{"formula": "indium gallium sulfide InGaS₃", "sg": "Cmc2₁, #36", "xc": "rev-vdW-DF2", "reciprocal of the direction-averaged inverse hole effective mass [m_e]": 0.768}
{"formula": "copper gold aluminum sulfide CuAuAl₂S₄", "sg": "I4̄, #82", "case": "at a pressure of 2 GPa", "xc": "r²SCAN", "reciprocal of the direction-averaged inverse hole effective mass [m_e]": 0.990}
{"formula": "Ti₁₃Fe₃ intermetallic", "sg": "Amm2, #38", "xc": "r²SCAN", "remark": "doubtful: the cells may differ in a second way, such as a distortion that only some of them made, so their differences needn't come from the stated change", "mean density of states in a window of roughly ±0.4 eV centred on E_F [states/eV per atom]": 1.063}
{"formula": "Hf₄B₂GeZn", "sg": "P6̄m2, #187", "xc": "HSE", "ΔH_f [eV/atom]": -0.46}
{"formula": "Y₄NO₃", "sg": "Pm3̄m, #221", "xc": "r²SCAN", "volumetric mass density [g/cm^3]": 6.204, "mean nearest-neighbour distance [Å]": 2.409, "lattice constant a [Å]": 4.817, "average distance from the Y site to its 6 nearest neighbors [Å]": 2.409}
{"formula": "nickel molybdenum antimonide NiMoSb₂", "sg": "P6₃/mmc, #194", "xc": "optB86b-vdW", "remark": "doubtful: it includes the strain energy of another functional's geometry", "ΔH_f [eV/atom]": 0.00}
{"formula": "WGeO₄", "sg": "Pnna, #52", "case": "+2% equibiaxial strain in (001)", "xc": "TPSS", "calculated minimum direct energy gap [eV]": 1.459}
{"formula": "lead tin oxide PbSnO₃", "sg": "I4/mcm, #140", "case": "+0.75% equibiaxial strain in (001)", "xc": "HSE", "lattice constant a [Å]": 5.750, "unit-cell parameter c [Å]": 8.205, "volumetric mass density [g/cm^3]": 9.156, "mean nearest-neighbour distance [Å]": 2.175, "shortest Pb–X distance (X in the first shell) [Å]": 2.639, "longest Pb bond length in the first coordination shell [Å]": 2.875, "experiment": "unstrained PbSnO3 (phase not stated): density = 8.1 g/cm³"}
{"formula": "Pb3SnTeSSe2", "sg": "C2/m", "xc": "WC", "remark": "doubtful: it includes the strain energy of another functional's geometry", "ΔH_f [eV/atom]": -0.51}
{"formula": "Ag₃In₂ intermetallic", "sg": "P3̄m1, #164", "xc": "r²SCAN", "mean density of states in a window of roughly ±0.2 eV centred on E_F [states/eV per atom]": 0.252}
{"formula": "hexagonal-diamond Ge", "sg": "P63/mmc", "case": "+3% biaxial strain in the (11-20) plane", "xc": "r²SCAN", "out-of-plane strain ε_⊥ for the (112̄0) orientation [%]": -0.963}
{"formula": "SrAg6Si2", "sg": "P4/mmm", "xc": "r²SCAN", "ΔH_f [eV/atom]": -0.15}
{"formula": "strontium platinum oxide SrPtO₃", "sg": "P6₃22, #182", "xc": "GGA-PBEsol", "remark": "without LO-TO splitting", "maximum zone-center phonon frequency (no LO-TO splitting) [cm-1]": 624}
{"formula": "radium bismuth oxide RaBi₂O₆", "sg": "P3̄1m, #162", "xc": "HSE", "bulk modulus B_0 [GPa]": 77}
{"formula": "MgHg₃Se₂Te₂", "sg": "Cmm2, #35", "case": "fixed MgCd₃Se₂Te₂ cell", "xc": "mBJ", "calculated E_g [eV]": 0.77}
{"formula": "hexagonal U₃O₈", "case": "initial space group Amm2", "xc": "r²SCAN", "volume per atom [A^3/atom]": 15.1, "experiment": "U3O8 (C222): volume = 15.08 Å³/atom (diffraction)"}